First-principles data

| compound | space group | system | functional | volume [Å³/atom] | experiment |
|---|---|---|---|---|---|
| trigonal Sn2S3Se | P3m1, trigonal | -0.5% biaxial strain in the (0001) plane | PBE+D3(BJ) | 23.2 | - |
| tetragonal copper indium diselenide (CuInSe2) | P-4m2, tetragonal | - | SevenNet-l3i5 (machine-learned potential) | 25.4 | CuInSe2 (I-42d): volume 24.26 Å³/atom (diffraction) |
| rutile titanium dioxide | P4_2/mnm, tetragonal | +1.5% biaxial strain in the (100) plane | GFN1-xTB (tight binding) | 9.4 | unstrained TiO2 (P42/mnm): volume 10.39 Å³/atom (diffraction) |
| Sr4PtO6 | R-3c | +2% uniaxial strain along [1-100] | DFT-PBEsol | 14.8 | unstrained Sr4PtO6 (R-3c): volume 14.81 Å³/atom (diffraction) |
| trigonal GeSi2 | P-3m1, trigonal | +2.4% biaxial strain in the (0001) plane | GFN1-xTB (tight binding) | 23.5 | - |
| tetragonal DyNi9Ge4 | I4/mcm, tetragonal | - | DFT-PBE | 13.1 | - |
| HfVN2 | P-6m2 | - | DFT-PBEsol | 9.9 | - |
| hexagonal titanium nitride (TiN) | P6_3/mmc, hexagonal | - | MEAM (force field) | 9.7 | TiN (Fm-3m): volume 9.51 Å³/atom (diffraction) |
| trigonal CoNi2Si6 | P-3m1, trigonal | -0.5% biaxial strain in the (0001) plane | DFT-PBE | 13.0 | - |
| Sn4S5Se3 | Cm | - | PET-MAD-S 1.6 (machine-learned potential) | 24.9 | - |
| antifluorite sodium sulfide | - | -0.8% biaxial strain in the (001) plane | DFT (LDA) | 21.5 | unstrained Na2S (Fm-3m): volume 23.39 Å³/atom (diffraction) |
| CuGe3Te4 | Cmmm | - | MACE-MPA-0 (machine-learned potential) | 25.5 | - |
| monoclinic Si2COS | Cc, monoclinic | -0.8% uniaxial strain along [010] | SevenNet-l3i5+D3(BJ) (machine-learned potential) | 15.6 | - |
| orthorhombic InGaNSb | Pmm2, orthorhombic | - | PET-OMAD-S (machine-learned potential) | 20.9 | - |
| tetragonal Zr2N | P4_2/mnm, tetragonal | +3.6% uniaxial strain along [001] | PET-OMAD-S (machine-learned potential) | 15.9 | - |
| trigonal GaAl2Bi3 | P3m1, trigonal | - | PET-MAD-S 1.6 (machine-learned potential) | 32.3 | - |